Within r²SCAN, Bi1 O3 Sc1 (space group P-3m1) is found to have a CBM effective mass of 0.56 m₀. Within PBEsol, Ag5 Au2 (space group I4/mmm) (remark: doubtful: the k-mesh, or the interpolation on it, may be too coarse) is found to have a density of states within about 0.2 eV of the Fermi energy of 0.238 states/eV per atom. C4N5Se3 (space group P-1) (at 4.5 GPa) was studied in HSE06+D3(BJ), where its V/N equals 12.3 A^3/atom. ordered Sn0.5Si2.5N4 (space group I-4) was studied in PBEsol, where its static dielectric constant ε0 equals 10.8. C6H3I3 (space group P212121) was studied in PET-MAD-S 1.6+D3(BJ) (machine-learned potential), where its lowest zone-centre optic mode frequency (negative when imaginary) equals 15.11 1/cm. Within SevenNet-0+D3(BJ) (machine-learned potential), Al4 Br6 C1 O1 (space group R3m) (remark: without LO-TO splitting) is found to have a highest-frequency Γ mode without LO–TO splitting of 2182 1/cm. O3 Pb1 Zn2 (space group Immm) was studied in HSE06, where its elastic Debye temperature θD equals 348.6 K. Rb3CsAg2Bi2 (space group Pm) was studied in optB88-vdW, where its CBM effective mass equals 0.16 m₀. Within r²SCAN+SOC, B1 Pd1 Pt1 (space group P2/m) is found to have a density of states within about 0.2 eV of the Fermi energy of 0.253 states/eV per atom. Zn4SSe3 (space group Amm2) (-1.5% uniaxial strain along [010]) was studied in AM05, where its reciprocal of the direction-averaged inverse hole effective mass equals 0.300 m₀. ordered Rb0.5Na0.5PbSb0.25As0.75 (space group Cm) ((001)-plane biaxial strain: -1%) was studied in HSE06, where its computed minimum direct band gap equals 0.955 eV, its reciprocal of the direction-averaged inverse hole effective mass equals 0.379 m₀, its total energy per atom referenced to zero strain equals 0.944 meV/atom and its average in-plane normal stress (+ tensile, − compressive) equals -0.464 GPa. Within LDA, C10H8Br2F2Sb2Pd (space group P-1) is found to have a density of states within about 0.4 eV of the Fermi energy of 0.161 states/eV per atom. Within PBEsol, Cr1 Hf1 N7 Ti5 (space group R3m) is found to have an a of 3.012 angstrom, a unit-cell edge length c of 50.66 angstrom, a mass density of 7.108 g/cm^3 and a mean distance to the closest neighbouring atom of 2.104 angstrom. Experimentally, Nb3Sn (Pm-3n) has a volume of 18.49 Å³/atom (diffraction). A15 Nb3Sn (space group Pm-3n) was studied in PET-OMat-S (machine-learned potential), where its V/N equals 18.9 A^3/atom. Within LDA, Fe2 Ge1 Zr1 (space group Fm-3m) is found to have a formation energy from the elements of -0.49 eV per atom. Within HSE06, Zr3AlO (space group Cmcm) (+1.5% biaxial strain in the (001) plane, other dimensions held) is found to have a density of states within about 0.2 eV of the Fermi energy of 0.423 states/eV per atom, a total energy per atom referenced to zero strain of 7.965 meV/atom and an average in-plane normal stress (+ tensile, − compressive) of 4.797 GPa. Within r²SCAN, Br6 Cd1 Sn1 (space group P3) is found to have a reciprocal of the direction-averaged inverse hole effective mass of 1.000 m₀ and an energy difference ΔE with respect to the R-3 ordered configuration of 27.39 meV/atom. C14H24Pb2 (space group C2/m) was studied in HSE06+D3, where its V/N equals 11.1 A^3/atom. Ba3HfSnO7 (space group I4mm) was studied in MACE-MPA-0 (machine-learned potential), where its elastic constant C44 equals 53.16 GPa, its Poisson's ratio (Voigt–Reuss–Hill average) equals 0.270, its longitudinal wave velocity of the polycrystalline aggregate equals 5.363 km s⁻¹, its transverse acoustic velocity vT in polycrystalline form equals 3.010 km s⁻¹ and its elastic Debye temperature θD equals 394.9 K. Ba2 S5 Sc2 (space group Ima2) was studied in PET-OMAD-S (machine-learned potential) (remark: without LO-TO splitting), where its highest-frequency Γ mode without LO–TO splitting equals 393 1/cm. ordered TaReS0.5Te3.5 (space group P3m1) was studied in HSE06, where its computed Eg equals 0.00 eV. Within rVV10, C20H17ClN2O4 (space group P1) (at 4.5 GPa) (remark: doubtful) is found to have a reciprocal of the direction-averaged inverse hole effective mass of 2.322 m₀. Within rMS-RPBEl, Fe4AuGeC2 (space group P-6m2) is found to have a computed Eg of 0.00 eV. B6 La1 Pt12 (space group R-3m) was studied in PBEsol, where its density of states within about 0.4 eV of the Fermi energy equals 0.390 states/eV per atom, its VRH shear modulus G equals 59.84 GPa, its Young's modulus (Voigt–Reuss–Hill average) equals 159.9 GPa, its elastic constant C11 equals 218.1 GPa, its elastic constant C12 equals 118.7 GPa and its elastic constant C13 equals 128.1 GPa.